Calculated properties

MnO4Rb (Pnma), Re substituting for Mn (Re_{Mn}), 1 in 4 / DFT-LDA (remark: doubtful: it includes the strain energy of another functional's geometry) / energy of substitution -1.73 eV
O2V, (110)-oriented slab, about 13 Å thick, with Se for the outermost O / DFT (PBEsol) / electronic DOS in a window of about ±0.2 eV centered on the Fermi energy 0.463 states/eV per atom / spin polarization near the Fermi level 90.19 % / largest single-site spin moment (m_max) 1.058 Bohr magnetons
GaIn3O16V4 (C2) / SCAN+rVV10 (remark: doubtful: it includes the strain energy of another functional's geometry) / ΔEf -2.33 eV atom⁻¹
Br12Ca2HfTh (Pmm2) / SevenNet-0+D3(BJ) (machine-learned potential) / atomic volume 28.4 A^3/atom
AlLi2Se4Tl (I-4), neutral Se vacancy defect (Vac_{Se}), 32-atom cell, from the pure elements / r2SCAN meta-GGA / energy of formation 2.05 eV
TaWS2Te2 (P3m1), Sb substituting for Te (site 2 of 4), 1 in 12 / rVV10 (remark: doubtful: the average over energy may be far from the value at the Fermi level itself, and can even change the other way) / electronic DOS in a window of about ±0.4 eV centered on the Fermi energy 0.520 states/eV per atom
Ge2Pt (Pnnm), (110) surface plane, 16.9 Å film / r2SCAN+SOC / work function φ 4.45 eV
Cl6Cs2Sn (P-3m1), neutral Cl vacancy defect (Vac_{Cl}), 27-atom cell / HISS / computed max. energy gap near EF 2.494 eV / computed electronic gap between occupied and empty levels 1.506 eV / net magnetic moment of the simulation cell (spin only) 1 Bohr magnetons / largest single-site spin moment (m_max) 0.255 Bohr magnetons [measured: undoped Cl6Cs2Sn (vacancy-ordered double perovskite, Fm-3m): band gap 3.9 eV]
SrY2O4 (Fd-3m) / DFT (PBEsol) / static dielectric constant ε0 13.7 [measured: SrY2O4 (Pnma): static permittivity 15.4 (polycrystal, microwave measurement at 11 GHz)]
Fe4Ni5Pd4 (I4/m), (100) surface plane, 4.7 Å film / DFT (PBEsol) / magnetization M 1.33 μB/atom
BaCrNbO6Sr (F-43m) / HSE06 hybrid DFT (remark: not the ground state) / computed Eg 3.42 eV
B2GaP3 (Imm2), (100) surface plane, 5.1 Å film / DFT (PBEsol) / surface energy 1.37 J/m2
rock-salt TaC (Fm-3m) / r2SCAN meta-GGA / atomic volume 11.2 A^3/atom [measured: volume 11.04 Å³/atom (diffraction)]
Nb5Si3 (Fmmm), In substituting for Si (In_{Si}) (site 3 of 3), 1 in 12 / vdW-DF2 / energy of substitution 2.88 eV
Ti3Pt2PdZnIn2 (Amm2), neutral Pt vacancy, 27-atom cell, from the pure elements / r2SCAN meta-GGA / energy of formation 3.28 eV
NiS2 (Pnnm), (100) surface plane, 4.5 Å film / DFT (PBEsol) / electronic DOS in a window of about ±0.2 eV centered on the Fermi energy 0.737 states/eV per atom